Simulation summary

NbWSSe3 [P3m1, #156], under biaxial strain of -1.6% in the (0001) plane by r²SCAN+D3(BJ) -> density of states within about 0.2 eV of the Fermi level 0.491 states/eV per atom, energy relative to the unstrained cell 8.051 meV/atom, mean in-plane stress, positive in tension -3.907 GPa
Pd7Sn [Fm-3m, #225] by LDA -> density of states within about 0.2 eV of the Fermi level 1.178 states/eV per atom
orthorhombic SrCuO2, at p = 2.5 GPa by PBEsol (remark: without LO-TO splitting) -> top optical phonon 585 cm⁻¹ [observed: SrCuO2 (Cmcm) at ambient pressure: highest zone-centre phonon = 580 cm⁻¹ (single crystal, polarized far-infrared reflectivity fit)]
TiRhCu [I4mm] by r²SCAN+rVV10 -> volume 14 Å³ per atom
Mg3NSb [Pm-3m, #221] by r²SCAN -> volume 16 Å³ per atom
CdCl3 [C2, #5] by PBEsol -> lowest optical phonon at the zone centre (negative if imaginary) 26.43 cm⁻¹, mean electronic relative permittivity 3.012, long-wavelength refractive index (mean over directions) 1.736
YAuNiGe2 [I-4m2, #119] by r²SCAN -> resistivity at 300 K 23 μΩ cm
ScNbIn [I4mm, #107] by HSE06 -> volume 21 Å³ per atom
Li2TlSbO4 [I-42m, #121], using the Li2TlAsO4 cell parameters by r²SCAN+D4 -> lowest optical phonon at the zone centre (negative if imaginary) 62.75 cm⁻¹, mean electronic relative permittivity 4.662, long-wavelength refractive index (mean over directions) 2.159, birefringence (extraordinary less ordinary index) -0.018
In3GaTe6 [R3, #146] by r²SCAN -> volume 32 Å³ per atom
Ti2NbAl2 [Amm2, #38] by PET-OMAD-S (machine-learned potential) -> energy of formation -0.2 eV per atom
B4N3P [Cm, #8], under biaxial strain of -0.5% in the (001) plane by r²SCAN -> longest distance from N to its first shell of neighbours 1.699 Å, strain normal to the (001) plane 0.193 %
MgZnO2 [P4/mmm], -3% uniaxial strain along [110] by optB88-vdW -> calculated smallest direct gap 2.828 eV [observed: MgZnO2 (alloy, P63mc): band gap = 4.5 eV (film)]
Mg2Zn3O5 [R3m, #160] by MACE-MPA-0 (machine-learned potential) (remark: without LO-TO splitting) -> top optical phonon 573 cm⁻¹
AlB3N4 [Pm, #6], [001] axis strained uniaxially by -0.5% by r²SCAN+rVV10 -> energy relative to the unstrained cell 0.298 meV/atom, uniaxial stress, positive in tension -1.736 GPa
ScRh2Cu [P4/mmm, #123] by r²SCAN -> energy of formation -0.6 eV per atom
RaSnF6 [R-3, #148], at p = 3 GPa by HSE06 -> calculated band gap 7.8 eV
HfGeS [P4/nmm, #129] by PET-OMAD-S (machine-learned potential) -> elastic constant C44 68.13 GPa, Poisson's ratio (Hill average) 0.260, longitudinal speed of sound in a polycrystal 5.003 km/s, transverse speed of sound in a polycrystal 2.848 km/s, elastic Debye temperature 367.2 K
YSc2GaN4 [Cmmm, #65], under biaxial strain of -0.8% in the (001) plane by PET-OMat-S (machine-learned potential) (remark: without LO-TO splitting) -> top optical phonon 611 cm⁻¹
Sc2YAlN4 [P4mm] by RPA@r²SCAN -> energy of formation -1.7 eV per atom
RbLiZnTe2 [P3m1] by r²SCAN (remark: doubtful) -> mean electronic relative permittivity 5.425, long-wavelength refractive index (mean over directions) 2.329
Sc6Bi3SbTe2 [C2, #5] by r²SCAN -> energy of formation -1.1 eV per atom
Ni2Ru3 [R-3m] by PBEsol -> bulk modulus 287 GPa
Sc2GaAlN4 [P3m1, #156] by r²SCAN -> mean electron mass 0.30 electron masses